{"compound": "Ti₄EuBa₃O₁₀", "space_group": "I4/mmm, no. 139", "method": "r²SCAN", "mean atomic volume [Å³/atom]": 14.1}
{"compound": "SnZrO₄", "space_group": "Pmmm, no. 47", "method": "HSE06", "mean atomic volume [Å³/atom]": 12.4}
{"compound": "C₁₄H₂₄Ge₂", "space_group": "C2/m, no. 12", "system": "at 4 GPa", "method": "rVV10", "mean atomic volume [Å³/atom]": 8.1}
{"compound": "PtNi₅Si₃", "space_group": "Amm2, no. 38", "method": "MACE-MPA-0 (machine-learned potential)", "mean atomic volume [Å³/atom]": 12.0}
{"compound": "Mn₃CoFe₄B₄", "space_group": "Amm2, no. 38", "method": "PET-OMat-S (machine-learned potential)", "mean atomic volume [Å³/atom]": 8.9}
{"compound": "AlNaSiO₄", "space_group": "I4̄, no. 82", "method": "HSE06", "mean atomic volume [Å³/atom]": 13.5, "observed": "AlNaSiO4 (P32): volume = 13.44 Å³/atom (300 K, diffraction)"}
{"compound": "GaNaCl₃Br", "space_group": "Cm, no. 8", "method": "PBEsol", "mean atomic volume [Å³/atom]": 29.6}
{"compound": "GaLiPdBa", "space_group": "R3m, no. 160", "method": "SevenNet-0 (machine-learned potential)", "mean atomic volume [Å³/atom]": 24.5}
{"compound": "YAgSe2", "space_group": "C2/m", "method": "r²SCAN", "mean atomic volume [Å³/atom]": 26.2}
{"compound": "Al₂Mo₄CN", "space_group": "P3̄1m, no. 162", "method": "PET-OMat-S (machine-learned potential)", "mean atomic volume [Å³/atom]": 13.0}
{"compound": "Fe3Ir", "space_group": "P63/mmc", "system": "-1.5% biaxial strain in the (0001) plane", "method": "PBEsol", "mean atomic volume [Å³/atom]": 10.7}
{"compound": "Sc₃Ca₂Se₆", "space_group": "C2/m, no. 12", "method": "HSE06", "mean atomic volume [Å³/atom]": 24.3}
{"compound": "C₁₂H₆N₂O₂S", "space_group": "P2₁/c, no. 14", "system": "at 2 GPa", "method": "rVV10", "remark": "doubtful: the cell isn't fully relaxed", "mean atomic volume [Å³/atom]": 9.7, "observed": "C12H6N2O2S (P21/c) at ambient pressure: volume = 10.99 Å³/atom (120 K, diffraction)"}
{"compound": "AgPd₂Cr", "space_group": "P4/mmm, no. 123", "system": "at 16 GPa", "method": "PBEsol", "mean atomic volume [Å³/atom]": 13.7}
{"compound": "LiGe2P3", "space_group": "Imm2", "method": "r²SCAN", "mean atomic volume [Å³/atom]": 20.4}
{"compound": "V2Pt2S6TeSe", "space_group": "P1", "system": "no spin", "method": "rVV10", "mean atomic volume [Å³/atom]": 20.2}
{"compound": "Cu2GeTe3", "space_group": "Imm2", "method": "PBEsol", "mean atomic volume [Å³/atom]": 26.2}
{"compound": "Al₆Ni₅", "space_group": "Immm, no. 71", "method": "r²SCAN+rVV10", "mean atomic volume [Å³/atom]": 12.4}
{"compound": "Zn₄Sc₃", "space_group": "I4/mmm, no. 139", "method": "HSE03", "mean atomic volume [Å³/atom]": 18.5}
{"compound": "ordered Ge₀.₇₅Si₀.₂₅", "space_group": "P2₁/m, no. 11", "system": "-2% isotropic strain within the (001) plane", "method": "Tersoff (force field)", "mean atomic volume [Å³/atom]": 21.3}
{"compound": "W3ZrS7Te", "space_group": "P3m1", "system": "+0.8% biaxial strain in the (0001) plane", "method": "rev-vdW-DF2", "mean atomic volume [Å³/atom]": 20.0}
{"compound": "AuYO₂", "space_group": "P6₃/mmc, no. 194", "system": "+0.5% isotropic strain within the (0001) plane", "method": "PBEsol", "mean atomic volume [Å³/atom]": 16.3}
{"compound": "FeMnRb₂C₆N₆", "space_group": "Fm3̄m, no. 225", "method": "r²SCAN", "mean atomic volume [Å³/atom]": 17.9}
{"compound": "Sn₂Ni₃CoY₄", "space_group": "Cm, no. 8", "system": "-0.5% isotropic strain within the (010) plane", "method": "PET-MAD-S 1.6 (machine-learned potential)", "mean atomic volume [Å³/atom]": 20.2}
{"compound": "GaTi₅", "space_group": "Cmmm, no. 65", "method": "MACE-MPA-0 (machine-learned potential)", "mean atomic volume [Å³/atom]": 16.7}
{"compound": "Pt₆FeW", "space_group": "P4/mmm, no. 123", "method": "HSE06", "mean atomic volume [Å³/atom]": 14.9}
{"compound": "BaNa₂SiSe₄", "space_group": "I4̄2m, no. 121", "method": "PBEsol+D3", "mean atomic volume [Å³/atom]": 26.6}
{"compound": "C₁₈H₄F₄N₄S₄", "space_group": "P1̄, no. 2", "system": "at 2 GPa", "method": "PET-MAD-S 1.6+D3(BJ) (machine-learned potential)", "mean atomic volume [Å³/atom]": 10.8, "observed": "C18H4F4N4S4 (P-1) at ambient pressure: volume = 12.15 Å³/atom (93 K, diffraction)"}
{"compound": "BaSr2Mg3O6", "space_group": "C2", "method": "HSE06", "mean atomic volume [Å³/atom]": 15.8}
{"compound": "B2 rhodium aluminide", "system": "+2% isotropic strain within the (110) plane", "method": "r²SCAN", "mean atomic volume [Å³/atom]": 13.5}
{"compound": "CuPtZr₄", "space_group": "I422, no. 97", "system": "+2% isotropic strain within the (100) plane", "method": "BEEF-vdW", "mean atomic volume [Å³/atom]": 20.3}
{"compound": "B8P6SbAs", "space_group": "Amm2", "system": "-3.6% uniaxial strain along [001]", "method": "HSE06", "mean atomic volume [Å³/atom]": 12.2}